Computed values

crystal  space group  system  functional  remark  result  experimental value
Ba$_2$OsBiO$_6$  R-3, No. 148  -0.75% [1-100] uniaxial strain  HSE06  not the ground state; doubtful: the cells may differ in a second way, such as a distortion that only some of them made, so their differences needn't come from the stated change; without LO-TO splitting  maximum zone-center phonon frequency (no LO-TO splitting) 756 cm⁻¹  -
Cd$_4$SSe$_3$  P3m1, No. 156  -  r2SCAN  -  lowest optical phonon frequency at Γ (imaginary shown as negative) 28.34 cm⁻¹; κ$_l$,avg (300 K) 7.010 W/mK; basal-plane (⊥ c) lattice thermal conductivity at T = 300 K 7.176 W/mK; κ$_L$ along the c axis at 300 K 6.676 W/mK; directionally averaged lattice thermal conductivity at 300 K without isotope scattering 7.211 W/mK  -
Ba$_2$STe  R-3m, No. 166  -  PBEsol  -  atomic volume 36.4 A^3/atom  -
BaIr$_2$BAs  I4mm, No. 107  -  r2SCAN  -  formation energy per atom -0.68 eV per atom  -
GeSi$_3$  P-4m2, No. 115  pressurized to 0.5 GPa  PBEsol  without LO-TO splitting  maximum zone-center phonon frequency (no LO-TO splitting) 490 cm⁻¹  Si0.75Ge0.25 (diamond-type random alloy, Fd-3m): highest zone-centre phonon = 502 cm⁻¹ (film, 300 K, Raman scattering)
Na2ZnO2  I4/mmm  -  PBEsol  -  formation energy per atom -1.34 eV per atom  Na2ZnO2 (phase not stated): formation enthalpy = -188 kcal/mol (298 K)
Be$_2$Sn$_2$P$_3$As  C2, No. 5  (001) plane strained biaxially by -2.4%  PBEsol  -  atomic volume 19.5 A^3/atom  -
Rh$_5$Al$_3$  Cmmm, No. 65  -  HSE06  -  average DOS within approximately ±0.2 eV of the Fermi level 0.322 states/eV per atom; modulus of rigidity (Hill average) 104.9 GPa; Hill Young's modulus E$_H$ 272.6 GPa; VRH Poisson's ratio 0.300; longitudinal wave velocity of the polycrystalline aggregate 6.298 km s⁻¹; speed of sound (shear waves, polycrystal) 3.368 km s⁻¹  -
Au$_2$SbSe  Cm, No. 8  -  PET-OMAD-S (machine-learned potential)  -  atomic volume 21.4 A^3/atom  -
Zn$_4$S$_2$SeTe  P3m1, No. 156  -  r2SCAN  without LO-TO splitting  maximum zone-center phonon frequency (no LO-TO splitting) 331 cm⁻¹  -
MgTiRhGa  F-43m, No. 216  -  LDA  -  harmonic mean of the directional hole effective masses 0.910 mₑ; modulus of rigidity (Hill average) 56.38 GPa; Hill Young's modulus E$_H$ 150.9 GPa; c$_{11}$ 182.3 GPa; c$_{12}$ 141.8 GPa  -
CaLa2Ir  R3m  at 6 GPa  optB88-vdW  -  average DOS within approximately ±0.2 eV of the Fermi level 1.169 states/eV per atom; mean magnitude of the group velocity on the Fermi surface 2.539 10⁵ m/s  -